First-principles data

mBEEF run on α-cristobalite SiO2 (space group P41212) finished: theoretical bandgap = 6.28 eV [experiment: SiO2 (quartz, P3121): band gap 9.0 eV (approximate)]
LAK run on cubic perovskite AlBiO3 finished: theoretical bandgap = 2.33 eV
SOGGA run on InSbTe2 (space group C2/m, #12) finished: formation energy per atom = -0.05 eV/atom
SevenNet-l3i5 (machine-learned potential) run on Al2Cu3Ni (space group Pmmm, #47) finished: formation energy per atom = -0.33 eV/atom
DFT (r2SCAN) run on CFe2Ga (space group P6_3/mmc, #194) (remark: not the ground state) finished: formation energy per atom = 0.11 eV/atom
AM05 run on Cu2InSb (space group P4/mmm, #123) finished: DOS within ~0.2 eV of EF = 0.451 states/eV per atom, average band velocity magnitude at EF = 9.511 10⁵ m/s
evGW0@r2SCAN run on BiCa2O6Os (space group R-3, #148) finished: theoretical bandgap = 1.37 eV
hybrid DFT (HSE06) run on AgAl2CuTe4 (space group Ama2, #40) finished: theoretical bandgap = 0.28 eV
r2SCAN+SOC run on CdMgSSe (space group R3m, #160), on the lattice of MgZnSSe finished: hole effective mass mh* harmonically averaged over directions = 0.455 m_e
vdW-DF-C09 run on C5Nb2Ta2V (space group R3m, #160), -0.75% biaxial strain in the (0001) plane finished: theoretical bandgap = 0.00 eV
PET-OMat-S (machine-learned potential) run on Co3Ni (space group P4/nmm, #129) finished: lowest optical phonon frequency at Γ (imaginary shown as negative) = 87.31 1/cm
DFT (LDA) run on AlAuSc (space group P-62c, #190) finished: DOS within ~0.4 eV of EF = 0.462 states/eV per atom
hybrid DFT (HSE06) run on La3Ni2 (space group I4/mmm, #139) (remark: without LO-TO splitting) finished: ω_max(Γ) = 118 1/cm
DFT (r2SCAN) run on CsF6Re (space group R-3, #148) finished: formation energy per atom = -2.58 eV/atom
HSE06+D3 run on selenium(VI) oxide (space group Cmcm, #63) finished: average volume per atom = 21.1 Å³ per atom [experiment: SeO3 (P-421c): volume 15.32 Å³/atom (diffraction)]
DFT (PBEsol) run on Pd2InPb3 (space group Fmm2) finished: formation energy per atom = -0.26 eV/atom
WC run on B1 yttrium monoselenide, at 4.5 GPa (remark: without LO-TO splitting) finished: ω_max(Γ) = 232 1/cm
hybrid DFT (HSE06) run on Ba2H2Se (space group I4/mmm, #139), +1.6% uniaxial strain along [100], other dimensions held finished: theoretical bandgap = 2.93 eV
DFT (r2SCAN) run on Y3Ge7 (space group Cmmm), +3.6% biaxial strain in the (001) plane finished: unit-cell edge length a = 4.150 Å, cell parameter along the b axis = 25.91 Å, length of lattice vector c = 3.994 Å, calculated density = 5.997 g/cc, ⟨dNN⟩ = 2.856 Å, shortest Ge–X distance (X in the first shell) = 2.595 Å
DFT (LDA) run on Mg2OSc6 (space group Fm-3m, #225), at 1.5 GPa finished: DOS within ~0.2 eV of EF = 1.052 states/eV per atom
TASK run on GaNbO4 (space group Cmmm) finished: me* = 0.72 m_e
DFT (PBEsol) run on CoNi4 (space group R-3m, #166), +1.2% uniaxial strain along [0001] finished: unit-cell edge length a = 2.440 Å, length of lattice vector c = 30.39 Å, calculated density = 9.341 g/cc, ⟨dNN⟩ = 2.440 Å, shortest Co–X distance (X in the first shell) = 2.440 Å, maximum first-shell bond length around cobalt = 2.455 Å
PET-OMat-S (machine-learned potential) run on Ga2N3Ti5 (space group R-3m, #166), at 6 GPa finished: average volume per atom = 12.0 Å³ per atom
HISS run on Hg2Mg4Pd (space group R-3m, #166), on the lattice of Mg4PdZn2 finished: DOS within ~0.2 eV of EF = 0.246 states/eV per atom
DFT (LDA) run on O8SbTi3Zn2 (space group R-3m, #166), -1% biaxial strain in the (10-10) plane finished: DOS within ~0.4 eV of EF = 0.358 states/eV per atom
TPSS run on ScTaCoSi2 (space group C2/m) finished: DOS within ~0.2 eV of EF = 0.656 states/eV per atom
DFT (LDA) run on ZrWS3Se (space group Pm) finished: DOS within ~0.2 eV of EF = 0.558 states/eV per atom
DFT (PBEsol) run on MgSe2Te3Zn4 (space group R3m, #160), +2% uniaxial strain along [11-20] finished: me* = 0.10 m_e
GLLB-SC run on demicheleite-(Br) (bismuth sulfide bromide), +2.4% biaxial strain in the (010) plane finished: theoretical bandgap = 3.52 eV [experiment: unstrained BiSBr (Pnma): optical gap 1.96 eV (optical absorption)]
AM05 run on Hf3TaTi4 (space group P4/mmm, #123) (remark: doubtful: it includes the strain energy of another functional's geometry) finished: formation energy per atom = 0.09 eV/atom
DFT (r2SCAN) run on Ag2Al3 (space group I4/mmm, #139) finished: calculated density = 5.869 g/cc, ⟨dNN⟩ = 2.668 Å, unit-cell edge length a = 3.522 Å, length of lattice vector c = 13.54 Å, average distance from the Ag site to its 14 nearest neighbors = 3.016 Å
DFT (PBEsol) run on AgAl8Gd2Ge4Pt (space group C2/m, #12) finished: average distance from the Ag site to its 8 nearest neighbors = 2.577 Å